With PBE+D3(BJ), we obtain for MoTiS₄ (#187) an elastic constant C44 of 11.75 GPa.

Calculations on gold (Au) with PBEsol yield an elastic constant C44 of 35.15 GPa, a Poisson's ratio (Hill average) of 0.435, a longitudinal speed of sound in a polycrystal of 3.277 km/s, a transverse speed of sound in a polycrystal of 1.113 km/s and an elastic Debye temperature of 146.6 K. Experimentally, Au (Fm-3m) has a C44 of 42 GPa (cubic, single crystal, 296.5 K), a Poisson's ratio of 0.42, a longitudinal speed of sound of 3.24 km/s (polycrystal, 295 K), a transverse speed of sound of 1.2 km/s (polycrystal, 295 K) and a Debye temperature of 165 K (fcc).

With EAM (force field), we obtain for PdFe₅ (#164) an elastic constant C44 of 37.39 GPa, a Poisson's ratio (Hill average) of 0.349, a longitudinal speed of sound in a polycrystal of 4.520 km/s, a transverse speed of sound in a polycrystal of 2.177 km/s and an elastic Debye temperature of 314.1 K.

With PET-MAD-S 1.6 (machine-learned potential), we obtain for ordered Cs₀.₅Rb₀.₅F (#166) an elastic constant C44 of 17.59 GPa, a Poisson's ratio (Hill average) of 0.301, a longitudinal speed of sound in a polycrystal of 3.149 km/s, a transverse speed of sound in a polycrystal of 1.680 km/s and an elastic Debye temperature of 192.0 K.

With SevenNet-0 (machine-learned potential), we obtain for Fe₂CaSrO₄ (#139) an elastic constant C44 of 25.85 GPa, a Poisson's ratio (Hill average) of 0.286, a longitudinal speed of sound in a polycrystal of 5.653 km/s, a transverse speed of sound in a polycrystal of 3.095 km/s and an elastic Debye temperature of 429.3 K.

With MACE-MPA-0 (machine-learned potential), we obtain for Mg2CdZn3O6 (P3m1) an elastic constant C44 of 56.10 GPa.

Calculations on Li₃Ag₂Cl₄Br (#160) with MACE-MPA-0 (machine-learned potential) yield an elastic constant C44 of 4.28 GPa.

With PBE, we obtain for LiNi2Sn (Fm-3m) an elastic constant C44 of 70.75 GPa and a Poisson's ratio (Hill average) of 0.390.